Q: What does DFT (PBEsol) give for tetragonal LaAgOSe (No. 129)?
A: The formation enthalpy is -2.0 eV per atom.

Q: What does WC give for monoclinic Mg2ZnCdTeSe3 (No. 8)?
A: The m_h* (harmonic average over directions) is 0.413 m₀.

Task: estimate the r2SCAN meta-GGA result for Pd substituting for Pt (site 1 of 2) in Ti6Pt7Al16 (Fm-3m) (1 in 7).
Answer: substitutional energy 0.9 eV

Task: estimate the DFT (PBEsol) result for the (001) surface of ZrTaN3 (Pnma) (12.0 Å film).
Answer: surface formation energy 3.0 J/m2

Q: What does r2SCAN meta-GGA give for the (10-10) surface of Ni7Cu2 (P-62m) (5.9 Å film)?
A: The surface formation energy is 1.9 J/m2.

Task: estimate the DFT (PBEsol) result for tetragonal Ba5Mg4Ga(101) surface (No. 123) (8.1 Å film).
Answer: surface formation energy 0.5 J/m2

Task: estimate the HSE06 hybrid DFT result for Te_Sb (next to 4 Ga) in trigonal Ga2AlSb3 (No. 157) (1 in 18) (remark: doubtful: it includes the strain energy of another functional's geometry).
Answer: substitutional energy 0.6 eV

Q: What does r2SCAN meta-GGA give for a slab model of the (001) surface of La3Pt2Cu4 (about 8 Å thick ({10-11} on the underlying hexagonal axes))?
A: The theoretical band gap E_g is 0.0 eV.

Q: What does v2-sregTM give for orthorhombic MgRhSi2(010) surface (No. 63) (13.4 Å film)?
A: The D(E) averaged from about 0.2 eV below to about 0.2 eV above E_F is 0.281 states/eV per atom.

Q: What does MACE-MPA-0 (machine-learned potential) give for a neutral Pt-on-Y antisite (next to 5 Ga and 2 Pt) in Y4PtGa3 (Cm) (32-atom cell, from the pure elements)?
A: The E_form is 0.6 eV.

Task: estimate the DFT-LDA result for a slab model of the (11-20) surface of KScSe2 (about 14 Å thick (on the ordered crystal's own axes)).
Answer: CBM depth below vacuum 3.2 eV

Task: estimate the r²SCAN+SOC result for Cl substituting for S in Sc5Sb3S (P-31m) (1 in 6) (remark: doubtful: it includes the strain energy of another functional's geometry).
Answer: substitutional energy 0.8 eV

Q: What does BLYP give for orthorhombic Ni5Al3(100) surface (No. 55) (12.4 Å film)?
A: The electron work function is 3.8 eV.

Q: What does DFT-LDA give for tetragonal TlCuS (No. 129)?
A: The formation enthalpy is -0.3 eV per atom.
In experiments on TlCuS (P4/nmm), the formation enthalpy is -88.31 kJ/mol, or -0.3051 eV/atom (298 K, EMF of cells with a Cu+ solid electrolyte).

Q: What does OFR2 give for Y7Pt2Se2 (Imm2)?
A: The D(E) averaged from about 0.4 eV below to about 0.4 eV above E_F is 0.810 states/eV per atom.

Task: estimate the r2SCAN meta-GGA result for Sr substituting for La in La6NbO12 (R-3) (1 in 12).
Answer: lattice parameter a 10.33 angstrom, unit cell dimension c 9.927 angstrom, doped-site bond distance d_avg, averaged over the 7 nearest neighbours 2.563 angstrom and lattice volume change on a per-atom basis 0.206 %